Formula; Space group; Case; Functional; Remark; Result; experiment
NiCu5Al2; R-3m; -; EAM (force field); -; "single-crystal elastic constant C44 27.25 GPa; Voigt-Reuss-Hill Poisson ratio ν_VRH 0.387; aggregate compressional wave velocity VP 4.738 km/s; speed of sound (shear waves, polycrystal) 2.032 km/s; elastic Debye temperature θD 290.1 K"; -
HfMoC; P3m1; -; PET-OMat-S (machine-learned potential); -; "single-crystal elastic constant C44 66.76 GPa; Voigt-Reuss-Hill Poisson ratio ν_VRH 0.317; aggregate compressional wave velocity VP 5.249 km/s; speed of sound (shear waves, polycrystal) 2.719 km/s; elastic Debye temperature θD 374.4 K"; -
hexagonal WSi2; P6422; -; PBE; -; "single-crystal elastic constant C44 137.3 GPa; Voigt-Reuss-Hill Poisson ratio ν_VRH 0.226; aggregate compressional wave velocity VP 6.539 km/s; speed of sound (shear waves, polycrystal) 3.891 km/s; elastic Debye temperature θD 537.1 K"; WSi2 (I4/mmm): Poisson's ratio = 0.15 (single crystal, ultrasonic pulse echo at room temperature), Debye temperature = 625 K (single crystal, from elastic constants, from pulse-echo elastic constants at room temperature)
LaBi; Fm-3m; -; PBEsol; -; single-crystal elastic constant C44 16.19 GPa; -
Cd4SSeTe2; P3m1; -; MACE-MPA-0 (machine-learned potential); -; "single-crystal elastic constant C44 10.66 GPa; Voigt-Reuss-Hill Poisson ratio ν_VRH 0.348; aggregate compressional wave velocity VP 3.219 km/s; speed of sound (shear waves, polycrystal) 1.555 km/s; elastic Debye temperature θD 163.1 K"; -
In6SbAs5; P3m1; -; MACE-MPA-0 (machine-learned potential); -; "single-crystal elastic constant C44 16.32 GPa; Voigt-Reuss-Hill Poisson ratio ν_VRH 0.328; empirical-model Hv 2.861 GPa; aggregate compressional wave velocity VP 3.729 km/s; speed of sound (shear waves, polycrystal) 1.885 km/s; elastic Debye temperature θD 200.8 K"; -
Al5NP4; R3m; -; GFN1-xTB (tight binding); -; "single-crystal elastic constant C44 30.75 GPa; Voigt-Reuss-Hill Poisson ratio ν_VRH 0.291; empirical-model Hv 5.286 GPa; aggregate compressional wave velocity VP 7.204 km/s; speed of sound (shear waves, polycrystal) 3.913 km/s; elastic Debye temperature θD 480.3 K"; -
BeCd2Te3; P3m1; -; PET-OMat-S (machine-learned potential); -; "single-crystal elastic constant C44 14.87 GPa; Voigt-Reuss-Hill Poisson ratio ν_VRH 0.320; aggregate compressional wave velocity VP 3.336 km/s; speed of sound (shear waves, polycrystal) 1.718 km/s; elastic Debye temperature θD 181.1 K"; -
Sr3Rh2O7; I4/mmm; -; MACE-MPA-0 (machine-learned potential); -; "single-crystal elastic constant C44 47.02 GPa; Voigt-Reuss-Hill Poisson ratio ν_VRH 0.317; aggregate compressional wave velocity VP 5.712 km/s; speed of sound (shear waves, polycrystal) 2.958 km/s; elastic Debye temperature θD 413.0 K"; -
B11 ZrAg; P4/nmm; -; PET-MAD-S 1.6 (machine-learned potential); -; "single-crystal elastic constant C44 62.92 GPa; Voigt-Reuss-Hill Poisson ratio ν_VRH 0.315; aggregate compressional wave velocity VP 4.372 km/s; speed of sound (shear waves, polycrystal) 2.273 km/s; elastic Debye temperature θD 278.4 K"; -
Li2IrOsO6; R-3; -; PET-OMat-S (machine-learned potential); -; single-crystal elastic constant C44 108.9 GPa; -
Cu2InAlO4; P-3m1; -; SevenNet-0+D3(BJ) (machine-learned potential); -; single-crystal elastic constant C44 13.74 GPa; -
Ca2LaRuO6; R-3; on the lattice of Ba2LaRuO6; MACE-MPA-0 (machine-learned potential); -; "single-crystal elastic constant C44 38.82 GPa; Voigt-Reuss-Hill Poisson ratio ν_VRH 0.207; aggregate compressional wave velocity VP 5.091 km/s; speed of sound (shear waves, polycrystal) 3.094 km/s; elastic Debye temperature θD 402.9 K"; -
Al8P3NAs4; R3m; -; MACE-MPA-0 (machine-learned potential); -; "single-crystal elastic constant C44 31.90 GPa; Voigt-Reuss-Hill Poisson ratio ν_VRH 0.327; empirical-model Hv 5.149 GPa; aggregate compressional wave velocity VP 6.466 km/s; speed of sound (shear waves, polycrystal) 3.276 km/s; elastic Debye temperature θD 400.6 K"; -
Cd6S2Se3Te; P31m; -; Stillinger-Weber (force field); -; single-crystal elastic constant C44 29.45 GPa; -
CaSrZr2O6; P4/mmm; -; rigid-ion Morse (force field); -; "single-crystal elastic constant C44 65.51 GPa; Voigt-Reuss-Hill Poisson ratio ν_VRH 0.272; aggregate compressional wave velocity VP 8.147 km/s; speed of sound (shear waves, polycrystal) 4.558 km/s; elastic Debye temperature θD 623.7 K"; -
InGaSeTe; P-3m1; -; PBE+D3(BJ); -; "single-crystal elastic constant C44 10.30 GPa; Voigt-Reuss-Hill Poisson ratio ν_VRH 0.260"; -
K4CdAs2; R-3m; -; PET-MAD-S 1.6 (machine-learned potential); -; "single-crystal elastic constant C44 3.16 GPa; Voigt-Reuss-Hill Poisson ratio ν_VRH 0.322; aggregate compressional wave velocity VP 3.132 km/s; speed of sound (shear waves, polycrystal) 1.606 km/s; elastic Debye temperature θD 158.7 K"; -
In2AsSb; P-4m2; -; PBE; doubtful; "single-crystal elastic constant C44 25.66 GPa; Voigt-Reuss-Hill Poisson ratio ν_VRH 0.307; empirical-model Hv 2.808 GPa; aggregate compressional wave velocity VP 3.528 km/s; speed of sound (shear waves, polycrystal) 1.862 km/s; elastic Debye temperature θD 193.2 K"; -
Cd2AsCl; R3m; -; SevenNet-l3i5+D3(BJ) (machine-learned potential); doubtful: the cell is unstable against strain in DFT; "single-crystal elastic constant C44 3.94 GPa; Voigt-Reuss-Hill Poisson ratio ν_VRH 0.394"; -
Ni4AlSi; P-6m2; -; SevenNet-l3i5 (machine-learned potential); -; single-crystal elastic constant C44 28.39 GPa; -
Y2CaSe4; Fd-3m; -; PBEsol; -; "single-crystal elastic constant C44 18.03 GPa; Voigt-Reuss-Hill Poisson ratio ν_VRH 0.415"; -
Zn6S2Se3Te; P3m1; -; PET-OMAD-S+D3(BJ) (machine-learned potential); -; "single-crystal elastic constant C44 24.50 GPa; Voigt-Reuss-Hill Poisson ratio ν_VRH 0.318; aggregate compressional wave velocity VP 4.470 km/s; speed of sound (shear waves, polycrystal) 2.307 km/s; elastic Debye temperature θD 276.7 K"; -
α-aluminum; -; -; PBE; -; "single-crystal elastic constant C44 35.95 GPa; Voigt-Reuss-Hill Poisson ratio ν_VRH 0.319; aggregate compressional wave velocity VP 6.686 km/s; speed of sound (shear waves, polycrystal) 3.445 km/s; elastic Debye temperature θD 451.4 K"; C44 = 28 GPa (fcc), Poisson's ratio = 0.34, longitudinal speed of sound = 6.42 km/s (polycrystal, 295 K), transverse speed of sound = 3111 m/s (isotropic, derived from tabulated elastic moduli), Debye temperature = 428 K (fcc)